NbMoPd [P4/nmm] by PET-OMAD-S (machine-learned potential) => G_Hill 66.19 GPa, Hill-averaged Young's modulus 180.0 GPa, c11 293.0 GPa, c12 199.8 GPa, c13 162.0 GPa, c33 295.2 GPa
CsNO3 [Pmmn] by SevenNet-l3i5 (machine-learned potential) => volume 19.1 A^3/atom; vs observed: CsNO3 (P31): volume = 17.70 Å³/atom (diffraction)
fluorite-type PtSn2, -1% biaxial strain in the (111) plane by r2SCAN => length of lattice vector a 6.471 Å, crystal density 10.61 g/cm³, avg. NN distance r_NN 2.793 Å, shortest Pt nearest-neighbour distance 2.793 Å, d_max from Pt to its first coordination shell 2.829 Å, strain component in the direction normal to (111) 1.371 %; vs observed: unstrained PtSn2 (fluorite type, Fm-3m): a = 6.425 Å
Ga2Al3P3As2 [R3m, rhombohedral] by r2SCAN => static k value 10.7
CuGaSn2O6 [R3, rhombohedral] by PBEsol => bulk modulus B_0 157 GPa
VZrTaO6 [P42nm, tetragonal], on the lattice of VRuTaO6 by PBEsol+DMFT => long-time d-shell moment in the paramagnet (maximum over sites) 1.891 μB, largest instantaneous d-shell moment m_inst 2.126 μB
CN [Pnnm, orthorhombic], +1.6% biaxial strain in the (010) plane by RS-DDH => calculated E_g^dir 5.872 eV
Ba2HgO3 [R-3m, rhombohedral] by DSH => calculated bandgap 4.63 eV